Computed values

formula	space group	system	method	remark	result	expt.
GeSe	-	free-standing 2D crystal, uniaxial strain of -1% in the sheet plane, transverse to the shortest primitive vector	r²SCAN	-	ionisation energy 4.28 eV	-
H<sub>2</sub>NiO<sub>2</sub>	P-3m1	biaxially strained by +1.5% in the (0001) plane, cell otherwise fixed	vdW-DF-C09	without LO-TO splitting	highest optical phonon frequency at Γ 3456 cm-1	unstrained H2NiO2 (P-3m1): highest zone-centre phonon 3639 cm⁻¹ (powder, 295 K, infrared absorption)
BaSrTi2O6	P4mm	+3% biaxial strain in the (001) plane	GGA-PBEsol	-	electron effective mass m* 0.60 mₑ	-
Nb<sub>2</sub>VCN<sub>2</sub>	P-6m2	in the TaNb<sub>2</sub>CN<sub>2</sub> lattice	WC	-	DOS near E<sub>F</sub> (about ±0.2 eV) 0.476 states/eV per atom	-
PtNi3	P2/m	at 12 GPa	GGA-PBE	-	magnetic moment per atom 0.49 μ_B/atom	Ni0.75Pt0.25 (alloy) at ambient pressure: saturation moment per atom 0.44 μB
Bi2AlN3	P-3m1	at 3 GPa	DFT-LDA	-	DOS near E<sub>F</sub> (about ±0.2 eV) 0.170 states/eV per atom	-
Nb<sub>4</sub>TaZrN<sub>6</sub>	C2/m	-	GGA-PBEsol	-	DOS near E<sub>F</sub> (about ±0.4 eV) 0.325 states/eV per atom	-
HfSnTe4	P2/m	-	DFT-LDA	-	computed band gap E<sub>g</sub> 0.00 eV	-
RhNiAgF<sub>6</sub>	P4<sub>2</sub>nm	-	PBE+U	-	heat of formation -1.83 eV/atom	-
W2Mo5	C2/m	-1.5% uniaxial strain along [001], other dimensions held	WC	-	DOS near E<sub>F</sub> (about ±0.2 eV) 0.564 states/eV per atom; strain energy per atom 5.266 meV per atom; applied uniaxial stress (σ > 0 for tension) -7.463 GPa	-
MgGeAs<sub>2</sub>	Pna2<sub>1</sub>	-	GLLB-SC	doubtful	electron effective mass m* 0.12 mₑ	-
CrWSi<sub>4</sub>	Cmmm	-	DFT-LDA	-	V/N 12.5 Å³/atom	-